Calculated properties

CsCdCO3F (space group P-6m2); BLYP; volume per atom 17.1 Å³/atom
monoclinic BaLaNiSbO6 (space group #8), at 2 gigapascals; PBEsol (remark: doubtful); average electron effective mass 1.67 m₀
orthorhombic ZrNbW (space group #74); PET-OMAD-S (machine-learned potential); volume per atom 18.8 Å³/atom
YCo2Si2 (space group I4/mmm), at 5 GPa; r2SCAN+rVV10; D(E) averaged from about 0.2 eV below to about 0.2 eV above EF 0.449 states/eV per atom
Heusler TiFe2Ga, +1.5% (001) biaxial strain; MS1; total magnetic moment per atom 0.24 Bohr magnetons per atom
monoclinic Ag6Ge2O7 (space group #4), -2% uniaxial deformation along [001]; HISS; calculated lowest direct bandgap 2.120 eV
tetragonal Al2SSe2 (space group #109); PBEsol; hole effective mass (harmonic mean over directions) 0.479 m₀; G_VRH 12.66 GPa; Young's modulus (Voigt–Reuss–Hill average) 32.96 GPa; second-order elastic constant C11 74.25 GPa; second-order elastic constant C12 13.10 GPa
rhombohedral Hf2NbMo3 (space group #166); HSE06; minimum optical phonon frequency ω_min at the Γ point (imaginary modes negative) 139.9 cm^-1
trigonal Ta6C (space group #162); r2SCAN (remark: doubtful: the cell is unstable against strain in DFT); second-order elastic constant C11 -680.3 GPa; second-order elastic constant C12 1192 GPa; second-order elastic constant C13 149.0 GPa; second-order elastic constant C33 358.2 GPa; second-order elastic constant C44 -174.7 GPa
orthorhombic Ti2NbCo3 (space group #38); PET-OMat-S (machine-learned potential); volume per atom 13.9 Å³/atom
tetragonal K3OsS4 (space group #139), with the lattice vectors of Rb3OsS4; TASK; D(E) averaged from about 0.2 eV below to about 0.2 eV above EF 0.652 states/eV per atom; spin polarization P close to the Fermi level 61.09 %; maximum local spin moment 0.972 μB
orthorhombic FeCoMn (space group #62), -1% uniaxial deformation along [010]; PBEsol; calculated energy band gap 0.00 eV
orthorhombic Be3ZnTe3S (space group #44), Cm ordered phase, 42% dissimilar pairs; r2SCAN; calculated energy band gap 2.17 eV
tetragonal Fe3AlSiGe (space group #129); PBEsol; D(E) averaged from about 0.4 eV below to about 0.4 eV above EF 0.693 states/eV per atom; total-energy difference E − E(ordered P4/mmm) -1.030 meV/atom
Sc2Co2Zn (space group Immm); r2SCAN; D(E) averaged from about 0.2 eV below to about 0.2 eV above EF 0.660 states/eV per atom
CoPtNi2Si4 (space group I4mm); HISS; volume per atom 11.7 Å³/atom
D019 Ni3Sn, at 4 gigapascals; OFR2; D(E) averaged from about 0.2 eV below to about 0.2 eV above EF 0.582 states/eV per atom
rocksalt TlCl (space group #225), +2% (110) biaxial strain; MS2; calculated energy band gap 2.39 eV; vs experiment: unstrained TlCl (Pm-3m): band gap 3.2 eV (single crystal, luminescence excitation spectra)
Ba4TiRu3O12 (space group R-3m); AM05; D(E) averaged from about 0.4 eV below to about 0.4 eV above EF 0.471 states/eV per atom; spin polarization P close to the Fermi level -12.00 %; maximum local spin moment 0.684 μB
rhombohedral BiMnO3 (space group #160); MS-B86bl; total magnetic moment per atom 0.80 Bohr magnetons per atom; vs experiment: BiMnO3 (monoclinic perovskite, C2/c): saturation moment per atom 0.72 μB
layered perovskite Sr2Nb2O7 (space group #36), -2.4% uniaxial deformation along [001]; r2SCAN; cell length a 3.997 Å; lattice parameter b 27.05 Å; length of lattice vector c 5.598 Å; ρ 5.191 g cm⁻³; average nearest-neighbour interatomic distance 2.014 Å; distance from oxygen to the closest atom in its first coordination shell 1.822 Å; vs experiment: Sr2Nb2O7 (Cmc21): a = 3.933, b = 26.726, c = 5.683 Å (on the paper's own axes); unstrained Sr2Nb2O7 (Cmc21): density 5.206 g/cm³ (from XRD lattice parameters)
orthorhombic SnWS4 (space group #51); PBEsol (remark: doubtful: the cells may differ in a second way, such as a distortion that only some of them made, so their differences needn't come from the stated change); volume per atom 20.2 Å³/atom
tetragonal YHf4Mn5 (space group #123); PBEsol; cell length a 3.172 Å; length of lattice vector c 16.00 Å; ρ 11.11 g cm⁻³; average nearest-neighbour interatomic distance 2.723 Å
orthorhombic V5Ir (space group #65), at 8 gigapascals; r2SCAN (remark: doubtful: two programs disagree under PBEsol); optical constant n at 589 nm 3.494; extinction coefficient k at 589 nm 4.180; extinction coefficient k at 193 nm 2.628